At the GGA-PBE level, cubic perovskite KMgF3 in Pm-3m (+3.6% biaxial strain in the (001) plane) shows a static relative permittivity of 9. As measured, unstrained KMgF3 (Pm-3m) has a static permittivity of 5.39 (single crystal, infrared reflectivity at room temperature).
According to DFT-LDA, MgGe2HfO5 in P3m1 has a computed energy band gap of 0.8 eV.
At the PBE+D3(BJ) level, a 2D form of BiSbTe3 (in-plane εxx = εyy = -3%) shows a strain energy of 14.42 meV/atom and a mean normal membrane stress (tension positive) of -2.531 N/m.
According to rev-vdW-DF2, InBP2 in R3m (-1.2% (0001) biaxial strain) has a density of states N(E) averaged over approximately EF ± 0.2 eV of 0.133 states/eV per atom.
According to rev-vdW-DF2, Mo4S2SeTe5 in Pm has a lattice constant a of 5.897 Å, a lattice parameter b of 3.411 Å, a c-axis length of 13.64 Å, a calculated density of 7.050 g/cm^3, a mean distance to the closest neighbouring atom of 2.558 Å and an interaxial angle β in the conventional cell of 90.06 °.
According to HSE06 hybrid DFT, the lead iodide PbI2 in P42/mnm has a computed lowest direct band-gap energy E_dir of 2.900 eV. Experiment gives PbI2 (P-3m1) a band gap of 2.5 eV (earlier measurements by other methods).
According to SCAN, the sodium lanthanum iodide NaLaI4 in Pmc21 has a computed lowest direct band-gap energy E_dir of 2.756 eV.
At the GGA-PBEsol level, Ge5Si in Imm2 (uniaxial strain ∥ [100]: -3%, transverse dimensions constant) shows a strain energy of 10.03 meV/atom and a stress along the uniaxial loading direction (positive for tension) of -4.882 GPa.
At the PET-OMAD-S (machine-learned potential) level, wurtzite CdS shows a formation energy of -0.6 eV atom⁻¹. As measured, it has a formation enthalpy of -161.9 kJ/mol, or -0.839 eV/atom (hexagonal).
According to PBEsol+D3(BJ), alpha-CsPbCl3 has an atomic volume of 35 Å³/atom. Experimentally, it has a volume of 35.22 Å³/atom (diffraction).
According to WC, Pb2SiSe4 in P21/c (+2% [001] uniaxial strain) has a computed energy band gap of 1.7 eV.
According to SevenNet-l3i5 (machine-learned potential), Cd4SnS3Te2 in I4mm (remark: doubtful: it relaxed to a cell whose proportions differ from the given one's by over 8%) has a lowest Γ-point phonon frequency excluding acoustic modes (imaginary reported as negative) of -57.58 cm⁻¹.